Computed values

compound, symmetry, system, method, remark, result, measured
Ti3CuAl2, "P2/m, no. 10", -, PET-OMat-S (machine-learned potential), -, K0 110 GPa, -
ordered Ta0.5Nb0.5N, "Imm2, no. 44", "Imm2 ordered phase, 58% dissimilar pairs", LDA, -, density of states within about 0.4 eV of the Fermi energy 0.100 states/eV per atom, -
Sm3Y3V3Fe20, R3m, -, GGA-PBE, -, lattice parameter a 8.523 angstrom; lattice parameter c 20.96 angstrom, -
antifluorite Li2Se, Fm-3m, -, GGA-PBE, -, low-frequency dielectric constant 8, -
ordered MoS0.5Se1.5, -, "two-dimensional crystal, in-plane εxx = εyy = -0.75%", rSCAN, -, computed band gap 1.6 eV, -
SnReTe4, "P2/m, no. 10", -, GGA-PBE, -, density of states within about 0.2 eV of the Fermi energy 0.471 states/eV per atom, -
lonsdaleite Ge, -, +1.6% [11-20] uniaxial strain, HSE, "doubtful: the step to a band edge, which was taken from another method's bands, may not hold here", computed band gap 0.0 eV, -
Ti, P6/mmm, -, GGA-PBE, -, K0 112 GPa, bulk modulus = 107 GPa (equation of state from high pressure-temperature diffraction)
Li4Cl3Br, C2/m, -1.5% biaxial strain in the (001) plane, MACE-MPA-0 (machine-learned potential), -, V/N 18 Å³ per atom, -
ZnGeN2, "R3m, no. 160", -, LDA, without LO-TO splitting, top zone-centre optical mode 787 cm^-1, "ZnGeN2 (Pna21): highest zone-centre phonon = 785.9 cm⁻¹ (single crystal, polarized micro-Raman)"
NiAs-type TiS, -, (0001) plane strained biaxially by +0.75%, GGA-PBE, -, V/N 15 Å³ per atom, unstrained TiS (P63/mmc): volume = 15.18 Å³/atom (diffraction)
MgCdZnO3, P3m1, -, GW (G0W0@PBE), -, computed lowest direct band-gap energy E_dir 2.406 eV, -